Calculated properties

Crystal & Space group & System & measured & Theory & Average volume per atom [A^3/atom] \\
\hline
SiO₂ & P4₁2₁2, no. 92 & at 4 GPa & SiO2 (P41212) at ambient pressure: volume = 14.11 Å³/atom (10 K, diffraction) & BKS (force field) & 11.8 \\
GaAl₄As₅ (gallium aluminum arsenide) & Cm, no. 8 & - & - & r2SCAN meta-GGA & 22.8 \\
Al₂B₃N₃P₂ & Cm, no. 8 & at 20 GPa & - & DFT (PBE) & 9.3 \\
NaHSeO₄ & P2₁/c, no. 14 & +2.4% uniaxial strain along [001] & unstrained NaHSeO4 (P21/c): volume = 13.01 Å³/atom (diffraction) & r2SCAN meta-GGA & 12.9 \\
γ-Ge₃N₄ & Fd3̄m, no. 227 & - & - & PBE+D3 & 10.4 \\
Nd₂Mn₃Ge₃Si₂ & Ibam, no. 72 & - & - & DFT (PBE) & 17.4 \\
MgAl₂SnO₆ (magnesium aluminum tin oxide) & R32, no. 155 & - & - & DFT (PBEsol) & 9.6 \\
NbSTe & P6̄m2, no. 187 & P-6m2 order with 30% unlike pairs & - & PBE+D3(BJ) & 21.3 \\
TlPbI₃ (thallium lead iodide) & Pm3̄m, no. 221 & - & TlPbI3 (Cmcm): volume = 40.81 Å³/atom (diffraction) & r2SCAN meta-GGA & 49.6 \\
MnCoPdNi & Pmm2 & -1% biaxial strain in the (001) plane & - & DFT-LDA & 11.4 \\
LaAlO3 & P63/mmc & - & LaAlO3 (Pm-3m): volume = 11.11 Å³/atom (diffraction) & DFT (PBE) & 13.8 \\
HfSnO4 & Cmmm & +1% biaxial strain in the (001) plane & - & r2SCAN meta-GGA & 12.4 \\
TaSbO₅ & Pm, no. 6 & +1.6% biaxial strain in the (100) plane & - & DFT-LDA & 13.7 \\
Li₃Ge (lithium germanide) & Fm3̄m, no. 225 & - & - & revPBE+D3(BJ) & 13.2 \\
In2GaAl3N6 & Cm & +1.5% biaxial strain in the (001) plane & - & PET-OMat-S (machine-learned potential) & 12.7 \\
Ta2Nb3C2N3 & Amm2 & -1% biaxial strain in the (001) plane & - & DFT-LDA & 10.6 \\
Y₃GaAlN₅ (yttrium gallium aluminum nitride) & Cm, no. 8 & - & - & DFT (PBEsol) & 12.4 \\
CaSrTi₂O₆ (calcium strontium titanium oxide) & Amm2, no. 38 & - & - & PET-OMat-S (machine-learned potential) & 12.2 \\
CaB6 & Pm-3m & -1.5% uniaxial strain along [001] & unstrained CaB6 (Pm-3m): volume = 10.21 Å³/atom (diffraction) & MACE-MPA-0+D3(BJ) (machine-learned potential) & 9.7 \\
Ge₃Si & P3m1, no. 156 & +2.4% uniaxial strain along [1-100] & - & Tersoff (force field) & 22.3 \\
Re₂HgGa intermetallic & P4/mmm, no. 123 & - & - & r2SCAN meta-GGA & 16.1 \\
SiSn & Pmma, no. 51 & -3.6% biaxial strain in the (100) plane & - & PET-MAD-S 1.6 (machine-learned potential) & 25.8 \\
Bi₂Pd intermetallic & I4/mmm, no. 139 & -1.2% biaxial strain in the (001) plane & unstrained Bi2Pd (I4/mmm): volume = 24.46 Å³/atom (diffraction) & PBE+D3(BJ) & 23.8 \\
InGa₄PAs₄ & Cm, no. 8 & - & - & SevenNet-l3i5+D3(BJ) (machine-learned potential) & 23.3 \\